Calculated properties

Mg3P2 [P-4m2]
functional: HSE06 hybrid DFT
computed least direct gap: 2.38 eV
density: 2.04 g/cm³
measured: Mg3P2 (Ia-3): band gap = 1.6 eV (approximate value), density = 2.055 g/cm³

Na2TeCl6 [P-31m]
functional: r2SCAN+rVV10
computed least direct gap: 3.11 eV

BiSiTe3 [R-3]
functional: HSE06 hybrid DFT
computed least direct gap: 1.29 eV
measured: band gap = 0.25 eV (infrared absorption edge)

caesium hexachloroantimonate [R-3]
functional: HSE06 hybrid DFT
computed least direct gap: 3.48 eV

Bi2NbO4(AsO4) [I-4]
functional: HSE06 hybrid DFT
computed least direct gap: 4.56 eV

potassium tetrachloroiodate(III) [P4/mcc]
functional: HSE06 hybrid DFT
computed least direct gap: 3.18 eV

TlAgS [Pnma]
functional: HSE06 hybrid DFT
computed least direct gap: 1.07 eV

NaTl2InF6 [Fm-3m]
functional: HSE06 hybrid DFT
computed least direct gap: 5.60 eV
density: 6.51 g/cm³
energy above competing phases: -19 meV/atom

Ga4Al2O9 [C2/m]
functional: r2SCAN meta-GGA
computed least direct gap: 3.69 eV

lithium zinc thiophosphate [I-4]
functional: r2SCAN+rVV10
computed least direct gap: 3.44 eV

YCu2ScTe4 [P3m1]
functional: HSE06+D3
computed least direct gap: 1.50 eV
density: 6.20 g/cm³

CdSb2O6 [P-31m]
functional: HSE06 hybrid DFT
computed least direct gap: 3.87 eV